First-principles data

Within GGA-PBEsol, TmMg3 in Pm-3m is found to have a volume of 25.4 Å³ per atom.

Within GGA-PBEsol, Cu₂HgSiS₃Se in Cm is found to have a volume of 19.6 Å³ per atom.

In₂Ti₂Al₃Sb₇ in R3m was studied in PET-OMat-S (machine-learned potential), where its volume equals 30.3 Å³ per atom.

rock-salt zinc sulfide (-0.8% biaxial strain in the (001) plane) was studied in LDA, where its volume equals 15.1 Å³ per atom. Experiment gives unstrained ZnS (16-layer polytype, P63mc) a volume of 19.78 Å³/atom (diffraction).

Within r²SCAN, V₂InN in R3m is found to have a volume of 13.0 Å³ per atom.

Pd₃Au₂AgIn₂ in R3m was studied in HSE06, where its volume equals 17.2 Å³ per atom.

CaTiPb₂O₆ in P4mm (+1.5% biaxial strain in the (001) plane) was studied in PET-OMat-S (machine-learned potential) (remark: doubtful: it relaxed to a cell whose proportions differ from the given one's by over 8%), where its volume equals 15.1 Å³ per atom.

Within rev-vdW-DF2, Al₄BN₄As in R3m is found to have a volume of 11.8 Å³ per atom.